Simulation summary

According to r2SCAN+rVV10, ScRhTe in F-43m has a formation energy per atom of -1.20 eV atom⁻¹.
At the r2SCAN level, CdZnS$_{2}$ in P-4m2 shows a lattice contribution to the thermal conductivity along a at 300 K (Boltzmann transport, r2SCAN functional) of 14.39 W/(m K), a component of the lattice thermal conductivity tensor along b at 300 K (DFT-r2SCAN, BTE) of 14.39 W/(m K), a c-axis phonon thermal conductivity κ$_{ph}$ at T = 300 K (Boltzmann transport equation, r²SCAN meta-GGA) of 13.32 W/(m K), a Λ$_{50}$ at 300 K (phonon BTE, r2SCAN) of 168.6 nm, a lattice contribution to the thermal conductivity at 300 K (directional average, single isotope per element, r2SCAN + BTE) of 14.95 W/(m K) and a proportion of the scattering of heat-conducting phonons due to four-phonon processes at 300 K with the r²SCAN meta-GGA of 22.8 %.
At the Boltzmann equation in PBEsol level, Ag$_{2}$CdSnTe$_{3}$Se in Cm (temperature: 300) (remark: without scattering by electrons) shows a directionally averaged lattice thermal conductivity κ$_{l}$ at 300 K from the phonon BTE with PBEsol force constants of 1.30 W/(m K), a lattice thermal conductivity along the least conductive direction at 300 K (BTE, PBEsol) of 1.23 W/(m K) and a ratio of highest to lowest directional lattice thermal conductivity at 300 K from the Boltzmann transport equation with PBEsol of 1.09.
According to r2SCAN, LaCO in C2/m has an optical dielectric constant calculated with r2SCAN of 4.37.
At the Boltzmann equation in r2SCAN level, 9R perovskite barium metasilicate shows a ratio of coherence conductivity κ$_{c}$ to total lattice thermal conductivity κ$_{L}$ at 300 K (BTE with the r2SCAN functional) of 15.21 %, a lattice thermal conductivity anisotropy κ$_{max}$/κ$_{min}$ at 300 K (r2SCAN) of 1.77, a κ$_{lat}$ along the lowest-conductivity axis (T = 300 K, r²SCAN) of 3.32 W/(m K), an average frequency-normalised phonon broadening at 300 K at the r2SCAN level of 5.4 % and a r2SCAN BTE lattice thermal conductivity at 300 K, averaged over x, y and z of 4.17 W/(m K).
At the r2SCAN+rVV10 level, Pr2Zn3Ge6 in Cmcm (remark: 4f levels left out) shows a calculated E$_{gap}$ of 0.00 eV.
According to Boltzmann equation in r2SCAN+rVV10, IrTe6Cl3 in R-3c has a ratio of coherence conductivity κ$_{c}$ to total lattice thermal conductivity κ$_{L}$ at 300 K (BTE with the r2SCAN functional) of 10.00 %, a κ$_{L}$,max/κ$_{L}$,min at 300 K (r2SCAN, BTE) of 4.92, a lowest directional κ$_{L}$ at 300 K (r2SCAN, phonon BTE) of 0.63 W/(m K), a r2SCAN Boltzmann-equation mean phonon linewidth relative to frequency at 300 K of 2.80 % and a r2SCAN BTE lattice thermal conductivity at 300 K, averaged over x, y and z of 1.44 W/(m K).
According to r2SCANh, ilmenite-type magnesium metagermanate has a formation energy per atom of -2.36 eV atom⁻¹. Measurements on MgGeO3 (phase not stated) find a formation enthalpy of -1208.3 kJ/mol, or -2.5046 eV/atom (298 K).
According to r2SCAN+U, quasi-harmonic to first order, LTT La$_{2}$NiO$_{4}$ has a r2SCAN+U mean linear CTE at 300 K of 9.2 ×10⁻⁶ K⁻¹, a r2SCAN+U mean CLTE, 300 K to 1000 K of 10.32 ×10⁻⁶ K⁻¹, a Grüneisen γ (r²SCAN+U, 300 K) of 1.42 and a (∂p/∂T)_V (300 K, r2SCAN+U) of 3.62 MPa/K. Experiment gives La2NiO4 (phase not stated) a linear thermal expansion coefficient of 13 10⁻⁶/K (293 to 1273 K, mean value).
According to an independent-particle absorption spectrum (r2SCAN, shifted to HSE06's gap), In2Se5 in C2/m has a calculated absorption onset offset E$_{onset}$ − E$_{g}$ of 0.36 eV, a Δn at 589 nm of 2.109 and a 589 nm refractive index of 4.28.
According to r2SCAN, the (110) surface of half-Heusler HfNiSn in F-43m (no spin) has a γ$_{surf}$ of 2.11 J/m2.
According to HSE06, Mg3Te2Se in Cmc21 has a calculated direct gap E$_{g}$^dir of 3.37 eV and a calculated E$_{g}$ (with SOC) of 3.14 eV.
At the BSE on r2SCAN level, Sr$_{2}$CuO$_{2}$Cl in R-3m shows an O K-edge linear dichroism of 1.72 Mb and an energy of the first O K-edge peak below the conduction band minimum (BSE) of 1.5 eV.
According to r2SCAN, the (10-12) surface of Sr3(BO3)P in P63/mmc has a γ$_{surf}$ of 0.88 J/m2.
At the r2SCAN level, LuInO3 in Ibca (temperature: 300) shows a LTC in the direction of easiest heat flow at 300 K from the phonon Boltzmann equation at the r2SCAN level of 10.95 W/(m K), a lattice contribution to the thermal conductivity at 300 K (directional average, single isotope per element, r2SCAN + BTE) of 10.36 W/(m K), a relative weight of four-phonon processes in the scattering of heat-conducting phonons at 300 K (r2SCAN Boltzmann transport) of 3.1 %, a Λ$_{50}$ at 300 K (phonon BTE, r2SCAN) of 113.1 nm, a lattice contribution to the thermal conductivity along a at 300 K (Boltzmann transport, r2SCAN functional) of 10.95 W/(m K) and a component of the lattice thermal conductivity tensor along b at 300 K (DFT-r2SCAN, BTE) of 10.39 W/(m K).
According to r2SCAN+rVV10, the (310) surface plane of In$_{3}$AsSe$_{2}$S in Cm has a γ$_{surf}$ of 0.59 J/m2.
At the r2SCAN level, HfTe in P-6m2 shows a G-modulus of 61 GPa and an elastic modulus (E) of 153 GPa.
At the HSE06 level, ZnAlF$_{5}$·2H$_{2}$O in Imma shows a calculated direct gap E$_{g}$^dir of 7.85 eV.
At the r2SCAN+rVV10 level, Dy5Ni2In4 in Pbam shows a B$_{0}$ of 76 GPa.
According to r2SCAN, fct CoPt has a volume per atom of 13.3 Å³/atom. In experiments on it, the volume is 13.34 Å³/atom (diffraction).
According to r2SCAN, Sm$_{2}$TlH$_{2}$ in I4/mmm has an energy width of the hyperbolic regime of 0.00 eV, a C* (CIE L*C*h) of 4, a lightness in CIE L*a*b* colour space of 76.1, a color coordinate a* of -2, a colour coordinate b* of -3 and a minimum ħω_p over polarizations of 2.32 eV.
According to r2SCAN, Ca$_{3}$Ga$_{2}$Si$_{2}$ in Immm has a formation energy per atom of -0.61 eV atom⁻¹.
According to r2SCAN, Mg4ZnO5 in I4/m has a volume per atom of 9.3 Å³/atom.
At the r2SCANh level, caesium tellurate in Pnma shows a calculated E$_{gap}$ of 4.75 eV.